PET-OMAD-S (machine-learned potential) gives SnNaAs in P6$_{3}$mc an elastic stiffness coefficient c$_{44}$ of 12.32 GPa, a polycrystalline Poisson's ratio ν (Hill average) of 0.260, a polycrystalline longitudinal sound velocity of 3.314 km s⁻¹, an aggregate shear-wave velocity V$_{S}$ of 1.889 km s⁻¹ and a Θ$_{D}$ (elastic) of 208.8 K.

PET-OMat-S (machine-learned potential) gives Al$_{2}$CuRu in P4/mmm an elastic stiffness coefficient c$_{44}$ of 99.35 GPa, a polycrystalline Poisson's ratio ν (Hill average) of 0.263, a polycrystalline longitudinal sound velocity of 6.309 km s⁻¹, an aggregate shear-wave velocity V$_{S}$ of 3.576 km s⁻¹ and a Θ$_{D}$ (elastic) of 498.2 K.

DFT-PBEsol gives NaYS2 in R-3m an elastic stiffness coefficient c$_{44}$ of 26.81 GPa, a polycrystalline Poisson's ratio ν (Hill average) of 0.232, a polycrystalline longitudinal sound velocity of 5.253 km s⁻¹, an aggregate shear-wave velocity V$_{S}$ of 3.104 km s⁻¹ and a Θ$_{D}$ (elastic) of 364.9 K.

DFT-PBEsol gives ordered In$_{0.75}$Ga$_{0.25}$N in P-4m2 an elastic stiffness coefficient c$_{44}$ of 88.78 GPa, a polycrystalline Poisson's ratio ν (Hill average) of 0.315, an estimated Vickers hardness (empirical correlation) of 9.242 GPa, a polycrystalline longitudinal sound velocity of 5.784 km s⁻¹, an aggregate shear-wave velocity V$_{S}$ of 3.004 km s⁻¹ and a Θ$_{D}$ (elastic) of 411.5 K.

PET-OMAD-S (machine-learned potential) gives CaBe2As2 in P-3m1 an elastic stiffness coefficient c$_{44}$ of 37.02 GPa, a polycrystalline Poisson's ratio ν (Hill average) of 0.230, a polycrystalline longitudinal sound velocity of 5.812 km s⁻¹, an aggregate shear-wave velocity V$_{S}$ of 3.444 km s⁻¹ and a Θ$_{D}$ (elastic) of 439.4 K.

EAM (force field) gives 4H-elemental silver in P6$_{3}$/mmc an elastic stiffness coefficient c$_{44}$ of 23.44 GPa, a polycrystalline Poisson's ratio ν (Hill average) of 0.369, a polycrystalline longitudinal sound velocity of 3.711 km s⁻¹, an aggregate shear-wave velocity V$_{S}$ of 1.689 km s⁻¹ and a Θ$_{D}$ (elastic) of 219.8 K. Measurements on Ag (Fm-3m) find a Poisson's ratio of 0.369, a longitudinal speed of sound of 3.65 km/s (polycrystal, 295 K) and a transverse speed of sound of 1660 m/s. Measurements on Ag (fcc, Fm-3m) find a Debye temperature of 226 K (calorimetric, low-temperature limit).

PET-OMAD-S (machine-learned potential) predicts that HgCd$_{2}$S$_{3}$ in P3m1 has an elastic stiffness coefficient c$_{44}$ of 13.72 GPa, a polycrystalline Poisson's ratio ν (Hill average) of 0.380, a polycrystalline longitudinal sound velocity of 3.736 km s⁻¹, an aggregate shear-wave velocity V$_{S}$ of 1.647 km s⁻¹ and a Θ$_{D}$ (elastic) of 189.4 K.

SevenNet-0 (machine-learned potential) gives ZrNb$_{3}$N$_{4}$ in P-6m2 an elastic stiffness coefficient c$_{44}$ of 128.2 GPa, a polycrystalline Poisson's ratio ν (Hill average) of 0.357, a polycrystalline longitudinal sound velocity of 7.417 km s⁻¹, an aggregate shear-wave velocity V$_{S}$ of 3.494 km s⁻¹ and a Θ$_{D}$ (elastic) of 523.2 K.